Simulation summary

rock salt LiH was studied in GGA-PBE, where its enthalpy of formation equals -0.41 eV/atom. Experimentally, it has a formation enthalpy of -21.61 kcal/mol (rock-salt, 298 K).

Within DFT-LDA, a sheet of α-GeSe [Pnma] (2 layers) is found to have an electron affinity of 3.80 eV. In experiments on GeSe (Pnma), the electron affinity is 4.27 eV (ionisation energy less the band gap).

Within GGA-PBE, ordered Mg₀.₅CdZn₀.₅SO [Amm2] is found to have a volume of 19.6 Å³/atom.

the Ga₃PAs₂(101̄0) surface [P6₃mc] (10.2 Å slab) was studied in PET-MAD-S 1.6+D3(BJ) (machine-learned potential), where its specific surface energy equals 0.78 J m-2.

Within SCAN, a neutral Mg-on-Zn antisite (site 2 of 2) in Mg3CdZn2Se6 [P3m1] (36-atom cell) is found to have a theoretical widest band gap in the vicinity of the Fermi level of 1.869 eV and a theoretical HOMO-LUMO gap of 1.869 eV.

the GaVS₄(110) surface [Cmcm] (11.3 Å slab) was studied in GGA-PBEsol, where its VBM depth below vacuum equals 4.53 eV.

The (100) surface of rutile WO2 [P42/mnm] (5.0 Å film) was studied in WC, where its D(E) averaged from about 0.2 eV below to about 0.2 eV above EF equals 0.519 states/eV per atom.

Within SevenNet-l3i5 (machine-learned potential), the diamond-cubic Ge(111) surface [Fd3̄m] (9.8-Å-thick slab passivated with hydrogen) is found to have a surface energy referenced to the bulk and molecular H₂ of 0.348 J m-2.

Within LAK, Bi substituting for Si (site 2 of 2) in SnSi2Ge3 [P3m1] (1 in 8) is found to have a D(E) averaged from about 0.4 eV below to about 0.4 eV above EF of 0.124 states/eV per atom.

A (0001) slab of GaP (about 13 Å thick, with aluminum in place of the outermost gallium) was studied in GGA-PBE, where its D(E) averaged from about 0.2 eV below to about 0.2 eV above EF equals 0.646 states/eV per atom.

A two-dimensional (2D) nanosheet of ordered MoS₀.₂₅Se₁.₇₅ [Cm] (1-layer slab) was studied in rev-vdW-DF2 (remark: doubtful), where its electron affinity equals 4.01 eV.

Within r²SCAN, a neutral Se_Na center in Na₂SeO₄ [Fddd] (28-atom supercell) is found to have a mean outward relaxation of the nearest neighbours around the defect of 0.174 Å and a max. displacement of host atoms of 0.433 Å.